1. FeS2I [C2/m, no. 12]: PBEsol unit-cell parameter a 6.013 Å, b lattice parameter 3.477 Å, length of lattice vector c 7.695 Å, calculated density 5.287 g/cm³, mean nearest-neighbour (NN) spacing 2.362 Å, angle β between the conventional lattice vectors a and c 105.5 deg
2. ReLaRb2N4 [I-4, no. 82], at p = 1 GPa: MS-B86bl volume 22.0 Å³/atom
3. NiSc2Si4 [Ibam, no. 72]: BLYP (remark: doubtful: it includes the strain energy of another functional's geometry) formation enthalpy -0.33 eV atom⁻¹
4. AlGaIn2N4 [Imm2, no. 44], +2% biaxial strain in (001), no Poisson relaxation: r2SCAN hole eff. mass (directional harmonic avg.) 0.752 m0, energy difference ΔE with respect to the unstrained lattice 9.793 meV/atom, half-trace of the in-plane stress tensor (compression negative) 5.952 GPa
5. C14H10 [P21]: r²SCAN+D3(BJ) (remark: doubtful) conduction-band effective mass 2.81 m0
6. IrNaS2 [P-3m1, no. 164]: PBEsol bulk modulus B 78 GPa
7. TiSHCl [R3m]: rev-vdW-DF2 bulk modulus B 51 GPa
8. ErP (erbium phosphide) [P6_3/mmc, no. 194]: LDA+U computed bandgap 0.00 eV
9. Cd3ZnSeTe3 [Amm2, no. 38]: r2SCAN computed Eg (direct) 1.081 eV
10. NbCo3 [I4/mmm]: PET-OMat-S (machine-learned potential) formation enthalpy -0.08 eV atom⁻¹; vs experiment: NbCo3 (phase not stated): formation enthalpy -14.1 kcal/mol (298 K)
11. MoTaN [P4/nmm, no. 129], uniaxial strain ε = +1% along [001]: vdW-DF3-opt2 density of states within about 0.2 eV of the Fermi energy 0.266 states/eV per atom
12. In3KAs2Se2 [P-4m2, no. 115]: PET-MAD-S 1.6 (machine-learned potential) (remark: without LO-TO splitting) top zone-centre optical mode 232 1/cm
13. AlAu3Sr2Ge4 [P-4m2, no. 115]: MS-B86bl (remark: doubtful: it includes the strain energy of another functional's geometry) formation enthalpy -0.56 eV atom⁻¹
14. C2Cl4N3P [Cmcm, no. 63]: HSE06+D3 computed Eg (direct) 4.968 eV, hole eff. mass (directional harmonic avg.) 1.827 m0
15. C10H4F2O2S [Pnma], at 1.5 GPa: TASK (remark: doubtful: the result may have an error that comes from the set-up or the analysis) conduction-band effective mass 3.79 m0
16. AlCu2Nb [Fm-3m, no. 225]: PET-OMat-S (machine-learned potential) formation enthalpy -0.07 eV atom⁻¹
17. C40H60N2O6 [P-1, no. 2], at p = 4 GPa: rVV10 (remark: without LO-TO splitting) top zone-centre optical mode 3189 1/cm
18. BiFePb2O6 [Fm-3m, no. 225]: PBEsol+SOC magnetic moment 0.43 μB per atom
19. ScCa2SbO6 [P4/mmm, no. 123]: MS2 (remark: doubtful) hole eff. mass (directional harmonic avg.) 1.366 m0
20. Tl5Cu [P4/mmm, no. 123]: SevenNet-0 (machine-learned potential) polycrystalline shear modulus in the Voigt-Reuss-Hill approximation 2.26 GPa, modulus of elasticity (Hill average) 6.63 GPa, elastic constant C11 40.17 GPa, elastic constant C12 31.57 GPa, elastic constant C13 26.20 GPa, elastic constant C33 30.21 GPa
21. Al8Cu2Ni3Rh3 [P4/mmm, no. 123]: PBEsol lowest zone-center optical phonon frequency (negative if imaginary) 94.80 1/cm
22. Mn4WCr3Mo4Si4 [P-43m, no. 215]: SevenNet-l3i5 (machine-learned potential) formation enthalpy -0.22 eV atom⁻¹
23. ZrCuN2 [P3m1, no. 156]: BLYP volume 12.7 Å³/atom
24. Ga2InBP4 [Imm2, no. 44]: GFN1-xTB (tight binding) volume 20.7 Å³/atom
25. MoP [P-6m2]: r2SCAN volume 14.4 Å³/atom; vs experiment: volume 14.35 Å³/atom (diffraction)
26. Sc2ZnO [R-3m, no. 166]: HSE12 elastic constant C13 64.98 GPa, elastic constant C33 186.5 GPa, elastic constant C44 85.93 GPa, polycrystalline Poisson's ratio ν (Hill average) 0.223, vL (polycrystal) 6.702 km s⁻¹, aggregate shear-wave velocity VS 4.002 km s⁻¹
27. AlHf3P [Cmcm, no. 63]: r2SCAN volume 19.7 Å³/atom
28. TiK2Br4I2 [C2/m, no. 12]: LDA formation enthalpy -1.93 eV atom⁻¹
29. Si3GeO8 [I-42m, no. 121]: r²SCAN+rVV10 conduction-band effective mass 0.50 m0
30. FeMnGe2 [P4/mmm, no. 123], (100)-plane biaxial strain: -0.75%: LDA computed bandgap 0.00 eV
31. SnTi3N [Cmcm, no. 63]: r2SCAN computed bandgap 0.00 eV
32. SnRh2Ba [P6_3/mmc, no. 194]: OFR2 (remark: doubtful: it includes the strain energy of another functional's geometry) relative total energy (R-3m phase taken as zero) 4.76 meV/atom